[GLLB-SC] HfZrCl8 (P2, no. 3), (001) in-plane biaxial strain of +0.75% (remark: doubtful): harmonic mean of the directional hole effective masses = 2.046 mₑ
[GGA-PBE] Ta2ZrN3 (P-6): density of states within about 0.2 eV of the Fermi energy = 0.231 states/eV per atom
[GGA-PBEsol] HfZr2CN2 (C2/m, no. 12), (001) in-plane biaxial strain of -0.5%: density of states within about 0.4 eV of the Fermi energy = 0.269 states/eV per atom, energy relative to the unstrained structure = 1.033 meV per atom, mean biaxial stress (tension positive) = -2.644 GPa
[r²SCAN] YSc4AlN6 (C2, no. 5): harmonic mean of the directional hole effective masses = 0.395 mₑ
[PBE+D3(BJ)] InB5N6 (Amm2, no. 38): ρ_calc = 3.366 g/cm³, mean nearest-neighbor separation = 1.497 Å, unit-cell parameter a = 6.590 Å, lattice parameter b = 2.626 Å, cell length c = 14.42 Å, ⟨d_NN⟩ (In site, 3-fold coordination) = 1.895 Å
[Stillinger-Weber (force field)] HgZnSe2 (P3m1), -2.4% uniaxial strain along [1-100]: volume = 25.1 Å³ per atom
[DFT-LDA] Al3Ga3N4As2 (P3m1, no. 156): computed VBM–CBM gap = 0.00 eV
[GGA-PBEsol] HfWO5 (Pm): volume = 13.6 Å³ per atom
[r²SCAN] In3GaSe4 (Cmmm, no. 65): density of states within about 0.2 eV of the Fermi energy = 0.347 states/eV per atom
[GGA-PBE] Hf3ZrC4 (Cmmm): density of states within about 0.2 eV of the Fermi energy = 0.141 states/eV per atom
[GGA-PBEsol] MoSi2-type Au2Al (I4/mmm, no. 139), under 16 GPa pressure: lowest zone-centre optic mode frequency (negative when imaginary) = 116.1 cm⁻¹
[PET-OMat-S (machine-learned potential)] CoPdSi2 (P21), -3% uniaxial strain along [010]: energy relative to the unstrained structure = 4.900 meV per atom, longitudinal stress in uniaxial tension (+) or compression (−) = -4.456 GPa
[GGA-PBE] YMoSe3 (P3m1, no. 156), (0001) in-plane biaxial strain of +2.4%: density of states within about 0.2 eV of the Fermi energy = 0.522 states/eV per atom, electron spin polarization in an energy window around E_F = -31.55 %, largest on-site spin moment = 1.262 μ_B
[GGA-PBEsol] B2 MgTl: volume = 23.4 Å³ per atom; vs measured: volume = 23.88 Å³/atom (diffraction)
[GGA-PBEsol] β′-TiNi2Al: formation energy per atom = -0.64 eV/atom
[r²SCAN] rhombohedral dichromium trisulfide: volume = 17.2 Å³ per atom
[SevenNet-l3i5 (machine-learned potential)] Te2MoO9 (Cmmm, no. 65): lowest zone-centre optic mode frequency (negative when imaginary) = -268.2 cm⁻¹
[GW (G₀W₀@PBEsol)] InAl3N4 (Pm): computed minimum vertical band gap = 3.220 eV
[SevenNet-0 (machine-learned potential)] SbS2F (P4_2/mmc, no. 131) (remark: without LO-TO splitting): maximum zone-center phonon frequency (no LO-TO splitting) = 272 cm⁻¹
[GGA-PBE] AgCuNiSn (Pmm2), +3% uniaxial strain along [001]: density of states within about 0.2 eV of the Fermi energy = 0.431 states/eV per atom, energy relative to the unstrained structure = 2.840 meV per atom, longitudinal stress in uniaxial tension (+) or compression (−) = 1.911 GPa
[r²SCAN] V5B2Si (I4/mcm), -1% uniaxial strain along [110]: volume = 11.0 Å³ per atom; vs measured: unstrained V5B2Si (I4/mcm): volume = 11.38 Å³/atom (diffraction)
[rev-vdW-DF2] Ge2SbAsTe5 (P3m1, no. 156), -2.4% [1-100] uniaxial strain: energy relative to the unstrained structure = 3.510 meV per atom, longitudinal stress in uniaxial tension (+) or compression (−) = -1.631 GPa
[CHGNet 0.3.0 (machine-learned potential)] Sr3HfNb2O9 (P4/mmm, no. 123): c44 = 34.06 GPa, Poisson's ratio (Voigt–Reuss–Hill average) = 0.339, longitudinal sound speed in the polycrystalline material = 5.951 km/s, transverse sound velocity v_t of the polycrystalline aggregate = 2.934 km/s, Debye temperature (elastic) = 408.0 K
[PET-MAD-S 1.6 (machine-learned potential)] TaSi3C2Ge2 (P3m1) (remark: without LO-TO splitting): maximum zone-center phonon frequency (no LO-TO splitting) = 834 cm⁻¹
[r²SCAN] Ni2InGe (Fm-3m): density of states within about 0.2 eV of the Fermi energy = 0.363 states/eV per atom, avg. Fermi velocity v_F = 6.683 10⁵ m/s
[r²SCAN] HfPtGe2 (Pmn21): density of states within about 0.2 eV of the Fermi energy = 0.348 states/eV per atom
[MACE-MPA-0 (machine-learned potential)] SbInS2 (P-6m2): lowest zone-centre optic mode frequency (negative when imaginary) = -31.05 cm⁻¹
[GGA-PBEsol] B1 barium monoselenide, +2.4% [111] uniaxial strain: lowest zone-centre optic mode frequency (negative when imaginary) = 103.8 cm⁻¹, average electronic part of the relative permittivity = 5.474, polarization-averaged long-wavelength refractive index = 2.340, optical birefringence (extraordinary minus ordinary) = 0.016; vs measured: unstrained BaSe (B1, Fm-3m): refractive index = 2.268 (at 589 nm); unstrained BaSe (rock-salt, Fm-3m): electronic permittivity = 4.97
[HSEsol] HfZr2GeO8 (Pmm2, no. 25): computed VBM–CBM gap = 2.21 eV
[PBE+D3(BJ)] CuSb2GaSe5 (P3m1): ρ_calc = 6.362 g/cm³, mean nearest-neighbor separation = 2.696 Å, unit-cell parameter a = 3.896 Å, cell length c = 15.32 Å, average Se-site bond length (first coordination sphere) = 2.760 Å
[revTPSS] Co3NiSi8 (I4/mmm), +2.25% biaxial strain in the (001) plane: density of states within about 0.4 eV of the Fermi energy = 0.261 states/eV per atom, energy relative to the unstrained structure = 8.850 meV per atom, mean biaxial stress (tension positive) = 5.168 GPa
[PBE+D3(BJ)] BiInSe2Te (R3m): harmonic mean of the directional hole effective masses = 0.430 mₑ, shear modulus (VRH average) = 14.50 GPa, Young's modulus E in the Hill approximation = 38.50 GPa, c11 = 74.44 GPa, c12 = 34.24 GPa